With LAK, we obtain for ordered Sc0.5In0.5N in R-3m, rhombohedral (under biaxial strain of -2% in the (0001) plane) a calculated direct gap Eg,dir of 3.192 eV.

Calculations on AlGe2TaO6 in Fm-3m, cubic (under 2 GPa pressure) with DFT-LDA yield a calculated direct gap Eg,dir of 1.998 eV.

With GGA-PBEsol, we obtain for the Co-Ni-Ag compound Co2NiAg in P3m1, trigonal (-0.5% axial strain in the [0001] direction) a N(E) within ~0.2 eV of EF of 1.079 states/eV per atom, a spin polarisation of the electronic states near the Fermi level of -69.38 %, a maximum local spin moment of 1.669 μB, a ΔE vs. the undeformed cell of 0.251 meV/atom and a uniaxial stress (tension positive) of -1.284 GPa.

Calculations on B-tantalum pentoxide with DFT-LDA yield a calculated direct gap Eg,dir of 3.292 eV. Experiment gives Ta2O5 (Amm2) a band gap of 4.0 eV (powder, diffuse reflectance).

With GGA-PBEsol, we obtain for manganese selenide in R-3m, rhombohedral a volume of 18.6 Å³ per atom. When MnSe (P63mc) is measured, the volume is 24.70 Å³/atom (diffraction).

Calculations on ordered Ge1.5Sn1.5N4 in C2, monoclinic with GGA-PBEsol yield a directionally averaged hole effective mass (harmonic mean) of 1.487 mₑ.

Calculations on ordered In0.5Al0.5N in P3m1, trigonal with PET-OMat-S (machine-learned potential) yield a B0 of 148 GPa.

With GGA-PBEsol, we obtain for ordered In0.4Ga0.6N in R3m, rhombohedral a density of 6.507 g/cm^3, an average nearest-neighbor distance of 1.991 Å, a lattice constant a of 3.313 Å, a c of 40.97 Å and an average distance from the N site to its 4 nearest neighbors of 2.038 Å.